tetragonal SnPbS3 (P4/mbm, no. 127) | GGA-PBEsol | average volume per atom: 23.3 Å3/atom
La2HfO2 (I4/mmm) | r²SCAN | average volume per atom: 25.6 Å3/atom
VPt4Si5 (P3m1) | SCAN+rVV10 | average volume per atom: 15.6 Å3/atom
tetragonal Cd5TiSc4 (P4/mmm, no. 123), biaxially strained by -0.5% in the (110) plane | PET-OMat-S (machine-learned potential) | average volume per atom: 21.4 Å3/atom
tetragonal Sr4OSe3 (P4/mmm, no. 123) | r²SCAN | average volume per atom: 28.0 Å3/atom
orthorhombic Zn10PdNi (Imm2, no. 44), +0.75% [010] uniaxial strain | MACE-MPA-0 (machine-learned potential) | average volume per atom: 14.0 Å3/atom
RuCo4NiTi2 (R-3m) | r²SCAN (remark: doubtful) | average volume per atom: 12.5 Å3/atom
LaSmBiO2 (P4/mmm) | MACE-MPA-0 (machine-learned potential) | average volume per atom: 22.9 Å3/atom
monoclinic HfZrS3Se (Cm, no. 8) | rev-vdW-DF2 | average volume per atom: 22.9 Å3/atom
trigonal Cu5AgRu2 (P3m1, no. 156), +3% [0001] uniaxial strain | r²SCAN | average volume per atom: 13.2 Å3/atom
orthorhombic Ru2La2MgLiSi4 (C222, no. 21), biaxially strained by +1.5% in the (001) plane | vdW-DF2 | average volume per atom: 20.1 Å3/atom
V3MoC4 (I4/mmm) | MACE-MPA-0 (machine-learned potential) | average volume per atom: 9.4 Å3/atom
PdNiAu6 (I4/mmm), +2% biaxial strain in the (001) plane | PET-OMat-S (machine-learned potential) | average volume per atom: 16.8 Å3/atom
tetragonal Al4NiCuRu2 (P4mm, no. 99) | r2SCAN+rVV10 | average volume per atom: 12.8 Å3/atom
orthorhombic N3Cl (Cmc21, no. 36), P = 2 GPa | r2SCAN+D3(BJ) | average volume per atom: 14.7 Å3/atom
Hf2TiVO8 (Imm2) | GGA-PBEsol | average volume per atom: 11.2 Å3/atom
tetragonal Pt6TiZn (P4/mmm, no. 123) | GGA-PBEsol | average volume per atom: 14.7 Å3/atom
TaNi2B4 (Immm) | GGA-PBEsol | average volume per atom: 8.5 Å3/atom
hexagonal AlFeU (P-62m, no. 189) | PET-OMat-S (machine-learned potential) | average volume per atom: 16.4 Å3/atom
tetragonal Cu4PdCa5 (P4/mmm, no. 123) | PET-OMAD-S (machine-learned potential) | average volume per atom: 21.3 Å3/atom
tetragonal SnTe3 (P4/nmm, no. 129) | SG4 | average volume per atom: 30.4 Å3/atom
CsCrO2 (Fd-3m) | r2SCAN+rVV10 | average volume per atom: 19.2 Å3/atom
trigonal Co5Si (P-3m1, no. 164) | r²SCAN | average volume per atom: 10.8 Å3/atom
trigonal InSbSSe2 (P3m1, no. 156) | r2SCAN+rVV10 | average volume per atom: 25.4 Å3/atom
trigonal SnNb2Pb3O9 (P-3m1, no. 164) | MACE-MPA-0 (machine-learned potential) | average volume per atom: 14.2 Å3/atom
HfZrVSe6 (P312) | rev-vdW-DF2 | average volume per atom: 23.2 Å3/atom
C4H12Br4FeP (F-43m), -1% biaxial strain in the (001) plane | rVV10 | average volume per atom: 14.6 Å3/atom
tetragonal Cs2Cd2SbBi (P4mm, no. 99) | HSE | average volume per atom: 38.1 Å3/atom
orthorhombic AlGa4B3As8 (Pmm2, no. 25) | PET-OMat-S (machine-learned potential) | average volume per atom: 19.8 Å3/atom
triclinic C9H5N (P-1, no. 2) | r2SCAN+D3(BJ) | average volume per atom: 10.8 Å3/atom; vs observed: volume 11.57 Å³/atom (173 K, diffraction)
rhombohedral TaSeS (R3m, no. 160), R3m ordering, 40% unlike pairs | rev-vdW-DF2 | average volume per atom: 20.6 Å3/atom
monoclinic GaSc4SeS2 (P2/m, no. 10) | DFT-LDA | average volume per atom: 17.9 Å3/atom